GGA-PBE gives the CdS (11-20) surface [P6₃/mmc] (11.5 Å thin film) a VBM depth below vacuum of 6.19 eV. Experiment gives CdS (P63mc) an ionisation energy of 7.26 eV (photoemission).

DFT-LDA predicts that the anatase-type SnO₂ (100) surface (6.0 Å thin film) has a VBM depth below vacuum of 6.81 eV. When SnO2 (P42/mnm) is measured, the ionisation energy is 8.6 eV.